## trippkeite (copper(II) metaarsenite), +1.5% biaxial strain in (110), no Poisson relaxation
r2SCAN+D3(BJ) results
total magnetic moment per atom: 0.1 Bohr magnetons per atom
observed: unstrained CuAs2O4 (tetragonal trippkeite (schafarzikite type), P42/mbc): saturation moment per atom 0.15 μB (1.85 K, SQUID magnetization)

## Sc2S (space group #186)
r2SCAN results
N(E) within ~0.2 eV of E_F: 0.910 states/eV per atom

## TaNb3P4 (space group Cm)
revTPSS results
remark: doubtful: it includes the strain energy of another functional's geometry
enthalpy of formation: -1.0 eV atom⁻¹

## AgCu (space group R-3m)
r2SCAN results
calculated energy band gap: 0.0 eV